We ran hybrid DFT (HSE06) on BaCdO2 (Pnma) (with the lattice vectors of SrCdO2) and found that its computed E_gap is 2.51 eV.

We ran DFT-PBEsol on silver diphosphide (AgP2) (P21/c) and found that its min. optical phonon freq. at Γ (imag. as negative) is 56.28 cm^-1, its κl,avg (300 K) is 1.418 W/m-K and its isotropic average of the lattice thermal conductivity tensor at 300 K in the absence of isotopic disorder is 1.419 W/m-K. Experiment gives AgP2 (P21/c) a thermal conductivity of 1.2 W/(m K) (polycrystal, 295 K, less the electrons' part, lattice part of the measured thermal conductivity).

When WNi3In2 (P4/mmm) is calculated with AM05, the formation energy from the elements is -0.01 eV atom⁻¹.

When CuZn2GaTe4 (I-42m) is calculated with MACE-MPA-0 (machine-learned potential), the cell volume per atom is 29.2 A^3/atom.

When Ti3Ga (P63/mmc) (with the lattice vectors of Ti3Sn) is calculated with hybrid DFT (HSE06), the min. optical phonon freq. at Γ (imag. as negative) is 95.10 cm^-1.

When CdGe2O5 (C2/c) is calculated with DD-RSH-CAM, the computed E_gap is 5.18 eV.

When RbCdBiI6 (P312) (P = 3 GPa) is calculated with DFT (r2SCAN), the cell volume per atom is 40.3 A^3/atom.

When Au2B (Pnnm) is calculated with DFT-PBEsol, the near-Fermi-level density of states (DOS, window half-width ≈ 0.2 eV) is 0.325 states/eV per atom.